Computed values

Calculations on a mercury dopant on an aluminum site in ordered Ga0.5Al0.5N (No. 21) (biaxially strained by -1.5% in the (110) plane ({100} in cubic notation), substituted fraction 1/8) with PW91 (remark: doubtful: the moment doesn't fit the electron count, so bands are partly filled on this k-mesh) yield a net μ_spin per cell of 0.807 μB and a largest atomic spin magnetic moment of 0.112 μB.
With rev-vdW-DF2, we obtain for ordered In0.25Ga0.75Se (No. 8) a mh* (harmonic average over directions) of 0.142 m0.
With HSE06@PBE, we obtain for the (11-20) surface of CdZnTe2 (R3m) (4.5 Å film) a calculated lowest direct bandgap of 2.806 eV.
With GGA-PBE, we obtain for ordered LiZnAs0.75P0.25 (No. 215) (remark: doubtful) a relative permittivity εr (electronic contribution, averaged over directions) of 11.89 and a long-wavelength index of refraction (isotropic average) of 3.448.
With GGA-PBEsol, we obtain for a K2PtH4(100) slab (No. 139) (5.7 Å slab) a calculated lowest direct bandgap of 3.066 eV.
With HSE06@PBE, we obtain for an ordered GaP0.5As0.5(100) slab (No. 31) (4.0 Å slab) a calculated lowest direct bandgap of 2.620 eV. Measurements on GaP0.5As0.5 (alloy, F-43m) find a smallest direct gap of 2.04 eV (polycrystal, 1e+17 carriers per cm³, 300 K, electroreflectance).
Calculations on silver (No. 166) with SCAN yield a D(E) averaged from about 0.4 eV below to about 0.4 eV above EF of 0.261 states/eV per atom.
With GGA-PBEsol, we obtain for a neutral lithium interstitial defect in ordered Sn0.5Ge0.25Si0.25O2 (No. 5) (periodic cell with 24 atoms) a displacement d_max of the most displaced host atom of 0.394 Å.
Calculations on PtInGa (No. 216) with GGA-PBEsol yield a D(E) averaged from about 0.2 eV below to about 0.2 eV above EF of 0.386 states/eV per atom and an average vF of 10.73 10⁵ m/s.
Calculations on rhombohedral nickel(II) sulfide with MACE-MPA-0 (machine-learned potential) yield a cell volume per atom of 14 Å3/atom. As measured, NiS (R3m) has a volume of 13.96 Å³/atom (diffraction).
Calculations on ordered Cd0.5Zn0.5S0.25Se0.75 (No. 6) with GGA-PBEsol yield a bulk modulus B0 of 60 GPa.
Calculations on a (001)-cut slab of lutetium monosulfide (thickness ≈ 11 Å, Sc substituted for the outermost Lu) with GGA-PBE yield a D(E) averaged from about 0.2 eV below to about 0.2 eV above EF of 0.607 states/eV per atom.